First-principles data

Within r2SCAN, trimanganese carbide (Mn3C) (Pnma, #62) is found to have a DOS within ~0.4 eV of E_F of 1.077 states/eV per atom.

the calcium tin sulfide CaSn3S4 (Cmmm, #65) was studied in HSE06, where its calculated E_gap (HOMO-LUMO) equals 0.016 eV.

MgPdGa intermetallic (I4mm, #107) was studied in MACE-MPA-0 (machine-learned potential), where its compression modulus equals 75 GPa.

A substitutional tin impurity at the antimony site (4-fold site) in barium magnesium copper antimonide Ba3Mg2Cu2Sb4 (P-3m1, #164) (1-in-16 replacement) was studied in r2SCAN, where its cell length a equals 4.672 Å, its lattice parameter c equals 17.84 Å, its mean dopant-site bond length (CN = 4) equals 2.860 Å and its relative change in volume per atom equals 0.112 %.

NpTe (Pm-3m) was studied in rVV10, where its DOS within ~0.2 eV of E_F equals 2.812 states/eV per atom, its mean Fermi speed equals 0.777 10⁵ m/s, its near-E_F spin polarization equals 95.43 % and its maximum local spin moment equals 4.284 μ_B.

Within HSE06, ordered Cs0.5Rb0.25K0.25CdP (C2/m, #12) is found to have a mean atomic volume of 31.2 Å³ per atom.

Experiment gives CsPb2Cl5 (I4/mcm) an optical gap of 4.27 eV (from a direct Tauc plot, at an unstated temperature, by optical absorption, on a thin single-crystal plate). The (1 0 0) face of cesium lead chloride CsPb2Cl5 (Immm, #71) (film thickness 10.8 Å) was studied in HSE06, where its calculated bandgap energy equals 4.22 eV.

Within PBEsol+D3(BJ), the cesium bismuth oxide Cs2Bi2O5 (P1, #1) (remark: doubtful) is found to have a direction-averaged hole mass m_h (harmonic mean) of 1.467 mₑ.

A substitutional lead impurity at the bismuth site in Sr4GaBi intermetallic (C2/c, #15) (1-in-4 replacement) was studied in PET-OMat-S (machine-learned potential), where its ΔE_sub equals 0.65 eV.

Within MACE-MPA-0 (machine-learned potential), the mercury zinc telluride HgZn2Te3 (Imm2, #44) is found to have a heat of formation of -0.39 eV/atom.

Within HSEsol, the titanium vanadium carbide Ti2VC2 (C2/m, #12) is found to have a DOS within ~0.4 eV of E_F of 0.404 states/eV per atom.

Within PBEsol, chromium monocarbide (CrC) (Cmcm, #63) is found to have a mean atomic volume of 7.9 Å³ per atom.

Within HSEsol, the (1 1 0) face of SnGe2Se2Te (Cmc21, #36) (film thickness 17.1 Å) is found to have a calculated minimum direct energy gap of 1.198 eV.

The (0 0 1) face of strontium indium iodide SrIn2I4 (C2/m, #12) (film thickness 16.4 Å) was studied in r2SCAN, where its conduction band minimum below the vacuum level equals 2.80 eV.

The (11-20) face of Ru5Co3 intermetallic (P3m1, #156) (film thickness 6.6 Å) was studied in PBEsol, where its DOS within ~0.2 eV of E_F equals 1.434 states/eV per atom, its near-E_F spin polarization equals -16.60 % and its maximum local spin moment equals 1.805 μ_B.

Within optB86b-vdW, zirconium disilicide (ZrSi2) (Cmcm, #63) is found to have a DOS within ~0.2 eV of E_F of 0.228 states/eV per atom.

The (11-20) face of CaPdZnGa intermetallic (R3m, #160) (film thickness 4.3 Å) was studied in PBEsol (remark: doubtful), where its DOS within ~0.2 eV of E_F equals 0.726 states/eV per atom.

A nanosheet of ordered MoS0.5SeTe0.5 (Cm, #8) (number of layers: 4) was studied in mTASK (remark: doubtful), where its valence band maximum below the vacuum level equals 4.57 eV.

Within r2SCAN, the tantalum cobalt silicide TaCoSi (Pnma, #62) is found to have a cell length a of 6.180 Å, a cell parameter along the b axis of 3.630 Å and a lattice parameter c of 6.973 Å.

Within PBEsol, the (1 0 0) face of HfZrAg intermetallic (I4mm, #107) (film thickness 8.0 Å) is found to have a vacuum work function of 3.50 eV.

As measured, Pb3O4 (P42/mbc) has a formation enthalpy of -718.4 kJ/mol, or -1.064 eV/atom (298.15 K). Pb3O4 (P42/mbc) was studied in rSCAN (remark: doubtful: it includes the strain energy of another functional's geometry), where its heat of formation equals -1.26 eV/atom.

Within PBEsol, the (0 0 1) face of ZrPdIn2 intermetallic (Cmcm, #63) (film thickness 6.9 Å) is found to have a DOS within ~0.2 eV of E_F of 0.873 states/eV per atom.

Within r2SCAN+SOC, the (0 0 1) face of CaIn2Ir4Sn4 intermetallic (I-42m, #121) (film thickness 14.5 Å) is found to have a vacuum work function of 4.80 eV.

Cl substituting for S (next to 3 Mg and 1 Zn) in MgZn2S3 (P63mc) (16.7% Cl) was studied in r2SCAN (remark: doubtful: the moment doesn't fit the electron count, so bands are partly filled on this k-mesh), where its calculated widest band gap in the vicinity of the Fermi level equals 0.878 eV and its calculated E_gap (HOMO-LUMO) equals 0.000 eV.

Within HSE06, the (1 1 0) face of PbBa4At4 (C2/m, #12) (film thickness 9.6 Å) is found to have a calculated minimum direct energy gap of 0.941 eV.

A substitutional iron impurity at the boron site in zincblende boron nitride (1-in-27 replacement) was studied in r2SCAN-L, where its total spin magnetic moment of the cell equals 5 μ_B and its maximum local spin moment equals 3.624 μ_B.

A substitutional calcium impurity at the niobium site in fergusonite yttrium niobate (1-in-8 replacement) was studied in r2SCAN, where its cell length a equals 7.165 Å, its cell parameter along the b axis equals 11.03 Å, its lattice parameter c equals 5.160 Å, its mean dopant-site bond length (CN = 4) equals 2.231 Å and its relative change in volume per atom equals 1.903 %.

A neutral tellurium-on-gallium antisite defect (site 4 of 4) in ordered GaTe0.25S0.75 (P3m1, #156) (supercell of 32 atoms) was studied in r2SCAN+D3(BJ) (remark: doubtful: the moment doesn't fit the electron count, so bands are partly filled on this k-mesh), where its total spin magnetic moment of the cell equals 1.211 μ_B and its maximum local spin moment equals 0.198 μ_B.

A neutral nitrogen vacancy defect (site 7 of 7) in yttrium scandium indium nitride YSc5InN7 (Cm, #8) (supercell of 28 atoms) was studied in PBEsol, where its calculated widest band gap in the vicinity of the Fermi level equals 1.043 eV and its calculated E_gap (HOMO-LUMO) equals 0.000 eV.

The (0 0 1) face of calcium indium fluoride CaInF6 (Fm-3m, #225) (film thickness 8.6 Å) was studied in PBEsol, where its vacuum work function equals 9.79 eV.

A neutral oxygen vacancy defect in H6Cu3NiO6Cl2 (R-3m, #166) (supercell of 36 atoms) was studied in r2SCAN+rVV10, where its total spin magnetic moment of the cell equals 8 μ_B and its maximum local spin moment equals 1.693 μ_B.

Within PBEsol, CsNdS2 (R-3m) is found to have a heat of formation of -1.81 eV/atom.